DFT results

| Compound | Symmetry | System | experiment | Functional | Average volume per atom [A^3/atom] |
|---|---|---|---|---|---|
| KO3Br | R3m, no. 160 | +3.6% biaxial strain in the (0001) plane | unstrained KO3Br (R3m): volume = 16.95 Å³/atom (diffraction) | vdW-DF-cx | 17.1 |
| NaCl-type TlBr | - | - | TlBr (Pm-3m): volume = 31.52 Å³/atom (diffraction) | PBE | 38.8 |